V2GaC in R-3m, (11-20) surface, 5.8 Å film
functional: BLYP
remark: doubtful: it includes the strain energy of another functional's geometry
γ_surf: 1.99 J/m2

BaRh2Sb in #166
functional: HSEsol
DOS within ~0.4 eV of EF: 0.304 states/eV per atom

W6Mo(100) in #139, slab thickness = 7.9 Å
functional: HSE06
remark: doubtful: the cells may differ in a second way, such as a distortion that only some of them made, so their differences needn't come from the stated change
DOS within ~0.2 eV of EF: 0.792 states/eV per atom

MgY2Au(110) in #123, slab thickness = 5.2 Å
functional: r2SCAN+D3(BJ)-ATM
work function Φ: 3.59 eV

Y2CN2O2 in P63/mmc, Al substituting for C, 1 in 6
functional: r2SCAN+rVV10
energy of substitution: 3.76 eV

Sr4SiGeO8 in #65
functional: r2SCAN
formation energy referenced to the I4/mmm phases of Sr2SiO4 and Sr2GeO4: -1.411 meV atom⁻¹

InGaSeTe, Mg_{In} in a sheet, substitution level 1/9
functional: PET-OMat-S (machine-learned potential)
energy of substitution: -0.10 eV

Y4RuCu3, slab cut parallel to the (110) plane, t ≈ 7 Å, outermost Cu atoms replaced with Ni
functional: PBEsol
work function Φ: 3.45 eV

InGaAl3P5(100) in #44, slab thickness = 5.9 Å
functional: optPBE-vdW
theoretical Eg^dir: 0.683 eV

CdSnCl6 in R-3, (11-20) surface, 9.4 Å film
functional: r2SCAN
ionization potential: 7.84 eV

Li2RaGeTe2Se2 in #42
functional: PBEsol
enthalpy of formation: -0.96 eV/atom

InGa2AlP4 in Pmm2, neutral Al vacancy, 32-atom cell
functional: r2SCAN
remark: doubtful: the moment doesn't fit the electron count, so bands are partly filled on this k-mesh
net spin magnetisation per cell: 1.669 μ_B
maximum local spin moment: 0.376 μ_B

Cs2Li2ZrSe4 in #21, As_{Se}, substitution level 1/16
functional: vdW-DF2
theoretical maximum gap around the Fermi energy: 1.829 eV
theoretical ε(lowest unoccupied) − ε(highest occupied): 0.426 eV

C54 titanium disilicide(110), slab thickness = 4.1 Å
functional: HSE06
theoretical E_gap: 0.00 eV
expt.: bulk TiSi2 (face-centred orthorhombic, Fddd): band gap = 0 eV (a metal, no gap)

Cu5Zn2Al(100) in #139, slab thickness = 9.3 Å
functional: r2SCAN
γ_surf: 1.57 J/m2

KCoCl3 in #194
functional: HSE06
net magnetic moment μ: 0.60 μB/atom

NbPd14Al in #123, V_{Pd}⁰ (site 4 of 5), supercell of 32 atoms
functional: r2SCAN
DOS within ~0.4 eV of EF: 0.865 states/eV per atom

SrLaIr in #11, Au_{Ir}, substitution level 1/8
functional: vdW-DF-C09
remark: doubtful: it includes the strain energy of another functional's geometry
energy of substitution: -0.35 eV

Ca3Zn in #62
functional: r2SCAN
enthalpy of formation: -0.12 eV/atom

CoAg3Cu2 in P3m1, (11-20) surface, 4.1 Å film
functional: r2SCAN
net magnetic moment μ: 0.35 μB/atom

zirconium dioxide in #137
functional: PBEsol
incompressibility: 191 GPa
expt.: ZrO2 (P21/c): bulk modulus = 187 GPa (single crystal, average of single-crystal elastic constants from Brillouin scattering)

BaAu11Zn in P-1, neutral Au vacancy (next to 11 Au, 1 Ba and 1 Zn), 26-atom cell, from the pure elements
functional: PET-OMAD-S (machine-learned potential)
formation enthalpy: 0.37 eV

Ba4SbS2(010) in #63, slab thickness = 14.6 Å
functional: PBEsol
work function Φ: 2.15 eV

Cd8SSe2Te5 in #25, I_{Te} (site 1 of 3), substitution level 1/10
functional: r2SCAN
unit-cell parameter a: 4.514 angstrom
unit cell dimension b: 18.30 angstrom
unit-cell parameter c: 6.361 angstrom
⟨d⟩ from the doped site to its 4 NNs: 3.069 angstrom
relative change in volume per atom: 1.753 %